First-principles data

CdZnS2 in #160 by GGA-PBEsol -> average volume per atom 21.9 Å^3/atom
RhCo3 in #65 by MACE-MPA-0 (machine-learned potential) -> average volume per atom 12.0 Å^3/atom
HfTaCSi in #160, +2.4% biaxial strain parallel to (0001) by PET-MAD-S 1.6 (machine-learned potential) -> average volume per atom 14.9 Å^3/atom
CdGeSTe in R3m by PET-OMat-S (machine-learned potential) -> average volume per atom 25.3 Å^3/atom
Bi2CdS4 in #122 by DFT-LDA -> average volume per atom 25.3 Å^3/atom
Ti6Co3Al7 in Pmm2, at 15 GPa by GGA-PBE -> average volume per atom 13.4 Å^3/atom
TlSe-type thallium indium ditelluride in #140, +1% biaxial strain parallel to (110) by CHGNet 0.3.0 (machine-learned potential) -> average volume per atom 36.3 Å^3/atom [observed: unstrained TlInTe2 (I4/mcm): volume = 32.28 Å³/atom (diffraction)]
Sr2GaSbO6 in #87 by MACE-MPA-0 (machine-learned potential) -> average volume per atom 12.7 Å^3/atom
ZrTiSi2 in #11, +3% biaxial strain parallel to (100) by SevenNet-0 (machine-learned potential) -> average volume per atom 17.0 Å^3/atom
Ba2SbNbO6 in P4/mmm by GGA-PBEsol -> average volume per atom 14.8 Å^3/atom
Pt2HgS3 in #164 by r²SCAN -> average volume per atom 19.5 Å^3/atom
MnCoAs6P2 in #163 by GGA-PBE -> average volume per atom 16.6 Å^3/atom
silicon disulfide (SiS2) in #14, +0.5% biaxial strain parallel to (100) by PBE+D3(BJ) -> average volume per atom 22.6 Å^3/atom [observed: unstrained SiS2 (I-42d): volume = 21.34 Å³/atom (diffraction)]
LaSO in #64, [100] axis strained uniaxially by +1.5% by GGA-PBEsol -> average volume per atom 19.0 Å^3/atom [observed: unstrained LaSO (Cmce): volume = 19.43 Å³/atom (diffraction)]
lutetium tantalate (LuTaO4) in #115 by SevenNet-l3i5 (machine-learned potential) -> average volume per atom 11.2 Å^3/atom [observed: LuTaO4 (P2/c): volume = 11.92 Å³/atom (diffraction)]
fcc nickel by GGA-PBE -> average volume per atom 11.0 Å^3/atom [observed: volume = 10.94 Å³/atom (293 K, diffraction)]
GeSnO2 in #99 by r2SCAN+rVV10 -> average volume per atom 15.3 Å^3/atom
Ag3Cu2NiSn2 in #38 by GGA-PBEsol -> average volume per atom 15.9 Å^3/atom
cubic rubidium sulfide, -3% biaxial strain parallel to (001) by r²SCAN -> average volume per atom 37.7 Å^3/atom [observed: unstrained Rb2S (Fm-3m): volume = 37.31 Å³/atom (diffraction)]
PtNiGeSi in #6, [010] axis strained uniaxially by +1.5% by GGA-PBE -> average volume per atom 14.3 Å^3/atom
Ti3W3Ru7 in #160 by GGA-PBEsol -> average volume per atom 14.8 Å^3/atom
CuPt-ordered InGaSb2 in #160, [0001] axis strained uniaxially by -1.2% by GGA-PBE -> average volume per atom 33.1 Å^3/atom
face-centered cubic platinum by RPBE -> average volume per atom 16.0 Å^3/atom [observed: volume = 15.09 Å³/atom (diffraction)]
MgZnTe2 in R3m by MACE-MPA-0 (machine-learned potential) -> average volume per atom 32.2 Å^3/atom
HfTiMo2CN3 in #156, [1-100] axis strained uniaxially by +1.2% by PET-OMAD-S (machine-learned potential) -> average volume per atom 10.4 Å^3/atom
Co2RhNiP2 in #189, P = 10 GPa by GGA-PBE -> average volume per atom 11.2 Å^3/atom
CdZnO2 in #156, P = 10 GPa by AM05 -> average volume per atom 13.0 Å^3/atom
SrZn2As2 in #164 by GGA-PBEsol -> average volume per atom 21.8 Å^3/atom
Cd5Hg3Te8 in #6 by PET-OMAD-S (machine-learned potential) -> average volume per atom 34.4 Å^3/atom
Y4HfZrO10 in #38, +1.5% biaxial strain parallel to (100) by GGA-PBE -> average volume per atom 16.1 Å^3/atom
AuZn2 in #139, [110] axis strained uniaxially by +1.5% by PET-MAD-S 1.6 (machine-learned potential) -> average volume per atom 15.4 Å^3/atom
Ti2N2O in Cmc21 by GGA-PBEsol -> average volume per atom 16.3 Å^3/atom